- PtPb2 (Pa-3): anisotropic Eliashberg theory in PBEsol anisotropic Eliashberg Tc 3.0 K
- TiN: anisotropic Eliashberg theory in PBEsol anisotropic Eliashberg Tc 9.1 K [expt.: superconducting temperature 4.86 K]
- Zr3Bi (Pm-3n): anisotropic Eliashberg theory in PBEsol anisotropic Eliashberg Tc 12.1 K [expt.: superconducting temperature 3.4 K (A15, high-pressure synthesis, composition approximate)]
- Ti2Cd (I4/mmm): anisotropic Eliashberg theory in PBEsol anisotropic Eliashberg Tc 0.5 K
- Y2PtZn (Fm-3m): anisotropic Eliashberg theory in PBEsol anisotropic Eliashberg Tc 0.2 K
- RaBaAu (R3m): anisotropic Eliashberg theory in PBEsol anisotropic Eliashberg Tc 0.0 K
- C11b NbSi2: anisotropic Eliashberg theory in PBEsol anisotropic Eliashberg Tc 0.0 K [expt.: NbSi2 (P6222): superconducting temperature 0.13 K]
- LiMgRhSn (F-43m): anisotropic Eliashberg theory in PBEsol anisotropic Eliashberg Tc 0.0 K